## YOF (space group P21/c)
an estimate of Ce³⁺'s light (PBEsol ΔSCF and a learned potential's force constants) results
estimated Stokes shift of the Ce³⁺ emission: 0.19 eV
predicted full width at half maximum of each of the two Ce³⁺ emission sub-bands at 300 K: 181 meV